DFT (r2SCAN) gives trigonal BaAg2SnS4 (P3121) a computed band gap of 1.35 eV. As measured, BaAg2SnS4 (I222) has an optical gap of 1.77 eV (at room temperature, by diffuse reflectance, on a polycrystalline sample).
DFT (r2SCAN) predicts that orthorhombic Zr4C3O (Cmmm) has a density of 6.75 g/cm³, an energy above competing phases of 6 meV/atom, a cohesive energy of 7.58 eV/atom and a states at Fermi level of 0.22 per eV per atom.